First-principles data

DFT (PBEsol) predicts that Co₅NiSe₈ (F4̄3m) has a formation energy of -0.37 eV per atom.

TM predicts that Bi2Te3-type diindium tritelluride has a density of states within about 0.2 eV of the Fermi level of 0.259 states/eV per atom.

r2SCAN+rVV10 gives As₄Cu₂Mg₂Sr₃ (P3̄m1) a volume of 23.2 Å³ per atom.

PET-OMAD-S (machine-learned potential) predicts that In₄P₃SbSn₄ (P4̄3m) has a lowest optical phonon at the zone centre (negative if imaginary) of -122.5 cm⁻¹.

r2SCAN+D3(BJ) gives FGaS (P3m1) a hole mass (harmonic mean over directions) of 1.850 m_e.

hybrid DFT (HSE06) predicts that CuBS2 (P21) (+0.75% uniaxial strain along [001]) (remark: doubtful: two programs disagree under PBEsol) has a hole mass (harmonic mean over directions) of 1.394 m_e.

DFT (r2SCAN) gives AsCdK₄P (R3m) (same cell size and shape as K₄ZnAsP) a hole mass (harmonic mean over directions) of 1.941 m_e.

HSE06+D3(BJ) predicts that C₈H₈N₂O₂ (C2/c) (3 GPa) has a volume of 7.9 Å³ per atom. As measured, C8H8N2O2 (C2/c) at ambient pressure has a volume of 9.38 Å³/atom (133 K, diffraction).

rVV10 gives C₁₄H₁₄F₂N₂OZn (P1̄) an electron effective mass of 2.95 electron masses.

DFT (r2SCAN) gives ReTa₂ (I4/mmm) a bulk modulus of 262 GPa.

GW (G0W0 from r2SCAN) gives monoclinic AgCNS a calculated band gap of 3.79 eV. In experiments on AgCNS (C2/c), the band gap is 3.4 eV (powder, nanostructure, diffuse reflectance).

DFT (PBEsol) gives Au₃CuNi₈ (P6̄m2) (6 GPa) a volume of 12.1 Å³ per atom.